Calculated properties

Crystal	Symmetry	Method	Remark	Result	measured
cesium potassium copper arsenide (CsK<sub>4</sub>CuAs<sub>2</sub>)	P6<sub>3</sub>/mmc	r²SCAN+rVV10	-	E<sub>form</sub> -0.46 eV atom⁻¹	-
potassium mercury neptunium sulfide (K<sub>2</sub>HgNpS<sub>4</sub>)	P2/m	r²SCAN+rVV10	-	E<sub>form</sub> -1.33 eV atom⁻¹	-
manganese cobalt silicide (MnCoSi)	P-62m	DFT-r2SCAN	-	worst-axis resistivity scaling figure of merit ρ<sub>0</sub> × λ 27.3 ×10⁻¹⁶ Ω m²; spin polarization of the current 51 %	-
TiMnIr<sub>2</sub> intermetallic	P4/mmm	DFT-r2SCAN	-	bare intraband plasma frequency ħω_p 4.02 eV; ħω of the lowest plasmon 20.46 eV; opaque-surface solar absorptance α<sub>sol</sub> 41 %; T<sub>lum</sub> (film thickness 10 nm) 11 %; avg. Im ε<sub>inter</sub> for λ from 800 to 2500 nm 30	-
A-site-ordered perovskite Ru<sub>4</sub>Cu<sub>3</sub>NaO<sub>12</sub>	-	r²SCAN+U	-	EFG asymmetry parameter η at the Ru site 0.00; magnitude of e²qQ/h at the Ru site 10.2 MHz; highest pure quadrupole resonance frequency of ruthenium 3.05 MHz; V<sub>zz</sub>(O) -8.78 ×10²¹ V/m²; EFG asymmetry parameter η at the O site 0.44; magnitude of e²qQ/h at the O site 5.43 MHz	-
La<sub>2</sub>IrAg intermetallic	Pnma	DFT-r2SCAN	-	E<sub>form</sub> -0.56 eV atom⁻¹	-
CaSc<sub>2</sub>Zn<sub>3</sub> intermetallic	P4/mmm	DFT-r2SCAN	-	reflectance (λ = 450 nm) 47 %; reflectance (λ = 550 nm) 46 %; reflectance (λ = 633 nm) 47 %; reflectance (λ = 650 nm) 49 %	-
CuPt2F12	P-1	r²SCAN+U+rVV10	-	magnetisation μ<sub>0M</sub> 0.19 T; spin polarization at E<sub>F</sub> -100 %	-
C<sub>10</sub>H<sub>10</sub>Br<sub>4</sub>Cl<sub>2</sub>CuN<sub>2</sub>	C2/c	r²SCAN+rVV10	-	volume 14.5 Å³/atom	-
tin selenide (Sn<sub>3</sub>Se<sub>4</sub>)	C2/m	r²SCAN+rVV10	-	ε″ (interband, 3 eV) 14; ε″ (interband, 5 eV) 9.4	-
Ba6IrBi2	P21/c	r²SCAN+rVV10	-	distance between the nearest barium and iridium atoms 2.97 Å; distance between the nearest barium and bismuth atoms 3.54 Å	-
Pu2C3	I-43d	DFT-r2SCAN	-	shear modulus 79.5 GPa; E-modulus 194 GPa; Poisson ratio (ν) 0.22; theoretical density 12.2 g/cm3; bulk modulus 115 GPa; universal anisotropy index A^U 0.01	density = 12.7 g/cm³ (body-centred cubic)
C5H10ClN3	P212121	r²SCAN+rVV10	-	E<sub>form</sub> -0.20 eV atom⁻¹	-
HfRhPt2	P4/mmm	DFT-r2SCAN	-	volume-normalized absorption cross section of a small nanosphere in water (400–700 nm) 7.4 μm²/μm³; volume-normalized absorption cross section of a small nanosphere in water (700–1350 nm) 4.4 μm²/μm³	-
Tl4HfTe4	R-3	r²SCAN+rVV10	-	E<sub>form</sub> -0.57 eV atom⁻¹	-
C<sub>20</sub>H<sub>22</sub>N<sub>8</sub>Pd	P-1	r²SCAN+rVV10	-	volume 9.0 Å³/atom	-
lanthanum manganese germanide (La<sub>2</sub>MnGe<sub>3</sub>)	Pmm2	DFT-r2SCAN	-	DOS at E<sub>F</sub> 0.48 per eV per atom	-
copper gallium selenide (Cu<sub>3</sub>GaSe<sub>4</sub>)	I-42m	DFT-r2SCAN	-	ε″ (interband, 0.5 eV) 27; ε″ (interband, 0.75 eV) 20; ε″ (interband, 1 eV) 6.9; ε″ (interband, 1.25 eV) 3.4; ε″ (interband, 1.5 eV) 1.4; ε″ (interband, 2 eV) 0.53	-
Nb<sub>5</sub>Cu intermetallic	Cmmm	DFT-r2SCAN	-	intraband plasma frequency 5.26 eV; rms Fermi velocity ⟨v_F²⟩^(1/2) 4.15 ×10⁵ m/s; resistivity–mean free path product (ρλ) 7.95 ×10⁻¹⁶ Ω m²; lowest plasma frequency ω<sub>p</sub> 4.90 eV; plasma frequency along the direction where it is highest 5.86 eV; ρ × λ (best axis) 6.35 ×10⁻¹⁶ Ω m²	-
Ta4CoAs	I422	DFT-r2SCAN	-	distance between the nearest cobalt and arsenic atoms 2.50 Å; distance between the nearest tantalum and cobalt atoms 2.64 Å	-
fcc aluminum	-	DFT-r2SCAN	metallic, and in good metals electrons carry most of the heat	electronic heat conductivity λ<sub>e</sub> at 300 K by the Wiedemann–Franz–Lorenz law 340 W/m·K; bulk/shear modulus ratio 2.15; longitudinal wave velocity 7.33 km s⁻¹; speed of sound (transverse waves) 3.93 km s⁻¹; average sound velocity 4.39 km s⁻¹; Θ<sub>D</sub> 519 K; glass limit of κ<sub>lat</sub> 1.3 W/m·K	longitudinal speed of sound = 6.42 km/s (298 K), transverse speed of sound = 3040 m/s, or 3.04 km/s (298 K, rolled), mean speed of sound = 3.42 km/s (Debye average of CRC Handbook measured speeds), Debye temperature = 428 K (compiled low-temperature limit)
Zr<sub>4</sub>O<sub>5</sub>N<sub>2</sub>	P1	DFT-r2SCAN	-	distance between the nearest zirconium and nitrogen atoms 2.06 Å; distance between the nearest zirconium and oxygen atoms 2.08 Å	-
Cu2MgSe2	Pnnm	DFT-r2SCAN	-	average Bader volume of Cu 14.3 Å³; average Bader volume of Mg 6.1 Å³; average Bader volume of Se 27.9 Å³	-
tin bismuth antimonide (Sn<sub>3</sub>Bi<sub>2</sub>Sb<sub>6</sub>)	R-3m	r²SCAN+rVV10	-	Bader partial charge averaged over Sn sites 0.37 e; Bader partial charge averaged over Bi sites 0.04 e; Bader partial charge averaged over Sb sites -0.20 e	-
Cr<sub>4</sub>Si<sub>4</sub>O<sub>13</sub>	P-1	r²SCAN+U shifted to the HSE06 gap	-	direct absorption edge (α = 1 μm⁻¹) 2.76 eV; calculated absorption edge offset above E<sub>g</sub> 0.01 eV; direct absorption edge (α = 10 μm⁻¹) 2.78 eV; direct absorption coefficient at 589 nm 0.00 per μm; maximum theoretical PV efficiency for a 0.5-micrometer-thick absorber (direct absorption only) 6.6 %	-
graftonite iron(II) phosphate	P2<sub>1</sub>/c	r²SCAN+U shifted to the HSE06 gap	-	refractive index n at 34° from [100] (λ = 589 nm) 1.76; refractive index for 589 nm light polarised at an angle of 6° to the b-axis 1.77; RI at 589 nm (24° from the c axis) 1.77	-
SrGe2VO7	C2	r²SCAN+U	-	V<sub>zz</sub>(Sr) -9.40 ×10²¹ V/m²; EFG asymmetry parameter η at the Sr site 0.71; magnitude of e²qQ/h at the Sr site 69.3 MHz; highest pure quadrupole resonance frequency of strontium 11.1 MHz; V<sub>zz</sub>(Ge) -9.63 ×10²¹ V/m²; EFG asymmetry parameter η at the Ge site 0.40	-
barium manganese copper arsenide (BaMnCuAs<sub>2</sub>)	I-4m2	DFT-r2SCAN	-	E<sub>form</sub> -0.80 eV atom⁻¹	-
VZnAl2	I-4m2	DFT-r2SCAN	-	magnitude of e²qQ/h at the Zn site 7.22 MHz; highest pure quadrupole resonance frequency of zinc 2.16 MHz	-
BaMg<sub>2</sub> intermetallic	P6<sub>3</sub>/mmc	DFT-r2SCAN	-	CIELAB lightness L* 82; colour parameter a* 3; CIELAB b* 2; C*<sub>ab</sub> 3	-
Zr<sub>2</sub>ON<sub>2</sub>	P1	DFT-r2SCAN	-	first-order pressure coefficient of the electronic gap -3.2 meV/GPa; calculated band gap volume deformation potential 0.68 eV; calculated direct band gap deformation potential ∂E<sub>g</sub>,dir/∂ln V 0.08 eV; bulk modulus 212 GPa	-
manganese tin tungsten oxide (MnSnWO<sub>6</sub>)	P-31c	r²SCAN+U shifted to the HSE06 gap	-	RI (long-wavelength limit) 2.20; clamped-ion dielectric permittivity ε(∞) 4.83; RI at 589 nm 2.31; zero-frequency electronic birefringence Δn(0) 0.143; birefringence at 589 nm 0.164; Abbe no. 13	-